Calculated properties

tetragonal Sr<sub>3</sub>HfMn<sub>2</sub>O<sub>9</sub> (P4mm), -0.75% biaxial strain in the (001) plane; r²SCAN; net spin moment: 0.00 μ_B/atom
hexagonal Pd<sub>4</sub>GeSi (P-6), -1.5% biaxial strain in the (0001) plane; MACE-MPA-0 (machine-learned potential); elastic strain energy: 3.120 meV/atom; mean biaxial stress (tension positive): -2.257 GPa
In4TeSe2S (P3m1); PET-OMat-S+D3(BJ) (machine-learned potential); bulk modulus K: 28 GPa
trigonal InGaSb<sub>2</sub> (P3m1), -1% uniaxial strain along [11-20]; HSEsol (remark: doubtful: the step to a band edge, which was taken from another method's bands, may not hold here); calculated VBM–CBM gap: 0.00 eV; vs expt.: unstrained Ga0.5In0.5Sb (alloy, F-43m): band gap = 0.43 eV
half-Heusler yttrium platinum bismuth; CHGNet 0.3.0+D3(BJ) (machine-learned potential); volume per atom: 24.7 Å³/atom
hexagonal RuMo (P-6m2); r²SCAN; N(E) within ~0.2 eV of E<sub>F</sub>: 0.844 states/eV per atom; ⟨v<sub>F</sub>⟩: 5.291 10⁵ m/s
zincblende tin monocarbide; GW (G0W0@PBE); calculated direct gap E<sub>g</sub>,dir: 1.222 eV
tetragonal Sr<sub>2</sub>ZrSnO<sub>6</sub> (P4/mmm); SCAN (remark: doubtful: it includes the strain energy of another functional's geometry); E<sub>form</sub>: -3.08 eV per atom
Rb2O6IBr (R3m), +1.5% biaxial strain in the (10-10) plane, other dimensions held; GGA-PBEsol; calculated VBM–CBM gap: 3.26 eV
Pt2CuAl5 (Pm); rSCAN; volume per atom: 14.7 Å³/atom
orthorhombic ZrSi<sub>2</sub>O<sub>6</sub> (C222), +1.2% biaxial strain in the (001) plane; MS2; calculated VBM–CBM gap: 5.35 eV
orthorhombic Sn<sub>2</sub>SbTaO<sub>6</sub> (Pmm2); r²SCAN+rVV10 (remark: doubtful); hole effective mass (harmonic mean over directions): 2.521 m₀
Mg2SSe (P-4m2); PET-OMAD-S (machine-learned potential) (remark: without LO-TO splitting); highest phonon wavenumber at q = 0 (without LO–TO splitting): 317 1/cm
monoclinic WMoSi<sub>4</sub> (P2), +1.5% biaxial strain in the (001) plane; HSE06; calculated VBM–CBM gap: 0.39 eV
monoclinic CrPAs (C2/m); GGA-PBEsol; a-axis length: 8.427 angstrom; lattice parameter b: 3.076 angstrom; length of lattice vector c: 7.163 angstrom; theoretical density: 6.532 g/cm³; mean nearest-neighbour distance: 2.347 angstrom; lattice angle β of the conventional cell: 120.1 °
8H-ZnS (P63mc), at 2 GPa; GGA-PBEsol; volume per atom: 18.8 Å³/atom; vs expt.: ZnS (8-layer polytype, P63mc) at ambient pressure: volume = 19.71 Å³/atom (diffraction)
orthorhombic HfZr<sub>3</sub>O<sub>8</sub> (Amm2); r²SCAN; a-axis length: 3.594 angstrom; lattice parameter b: 7.183 angstrom; length of lattice vector c: 10.43 angstrom; theoretical density: 7.159 g/cm³; mean nearest-neighbour distance: 2.068 angstrom; shortest Zr–neighbor distance in the first coordination shell: 2.071 angstrom
Ag2Se (Fm-3m); PET-OMAD-S (machine-learned potential) (remark: without LO-TO splitting); highest phonon wavenumber at q = 0 (without LO–TO splitting): 81 1/cm
aluminium nitride, +1% biaxial strain in the (0001) plane; GW (G0W0@LDA); calculated direct gap E<sub>g</sub>,dir: 5.684 eV; vs expt.: unstrained AlN (wurtzite, P63mc): band gap = 6.23 eV
wurtzite MgSe (P63mc); GGA-PBEsol; Hill shear modulus: 14.50 GPa; polycrystalline Young's modulus (Hill): 39.51 GPa; elastic tensor component C<sub>11</sub>: 69.17 GPa; elastic tensor component C<sub>12</sub>: 41.23 GPa; elastic tensor component C<sub>13</sub>: 35.73 GPa
dyscrasite (Ag<sub>3</sub>Sb) (Pmm2); r²SCAN; volume per atom: 19.7 Å³/atom; vs expt.: volume = 18.93 Å³/atom (diffraction)
tetragonal GeWO<sub>5</sub> (I4mm); PW91; CBM effective mass: 1.22 m₀
MgZn4CdTe6 (C2); GGA-PBEsol; theoretical density: 5.399 g/cm³; mean nearest-neighbour distance: 2.656 angstrom; a-axis length: 13.87 angstrom; lattice parameter b: 6.228 angstrom; length of lattice vector c: 8.735 angstrom; lattice angle β of the conventional cell: 108.4 °
trigonal InGaBi<sub>2</sub> (P3m1); PET-OMat-S (machine-learned potential); E<sub>form</sub>: 0.05 eV per atom
Pb2SeTe (P3m1); GGA-PBEsol; calculated VBM–CBM gap: 1.07 eV; vs expt.: PbSe0.5Te0.5 (alloy, Fm-3m): band gap = 0.3 eV (300 K, optical gap)
monoclinic CuSbCl<sub>4</sub> (C2/m); PBE+D3(BJ); volume per atom: 24.5 Å³/atom
trigonal potassium germanium fluoride, -1.5% uniaxial strain along [0001]; GGA-PBEsol; volume per atom: 14.0 Å³/atom; vs expt.: unstrained K2GeF6 (P-3m1): volume = 14.13 Å³/atom (diffraction)
rhombohedral Na<sub>2</sub>TaNbO<sub>6</sub> (R3), +3% biaxial strain in the (0001) plane, other dimensions held; GGA-PBE; lowest zone-center optical phonon frequency (negative if imaginary): 57.65 1/cm
L12 PdCu3 (Pm-3m), +2% biaxial strain in the (001) plane; GGA-PBEsol; volume per atom: 12.3 Å³/atom; vs expt.: unstrained PdCu3 (Pm-3m): volume = 12.56 Å³/atom (diffraction)
trigonal MgZnO<sub>2</sub> (P3m1), +0.8% biaxial strain in the (0001) plane; GGA-PBE; volume per atom: 12.4 Å³/atom
tetragonal NbNiAl<sub>2</sub> (I-4m2); r²SCAN; N(E) within ~0.2 eV of E<sub>F</sub>: 0.820 states/eV per atom; ⟨v<sub>F</sub>⟩: 3.067 10⁵ m/s
V<sub>2</sub>S<sub>3</sub>Se, 2D sheet, +2% biaxial strain in its plane; r²SCAN (remark: doubtful); ionization potential (IP): 5.98 eV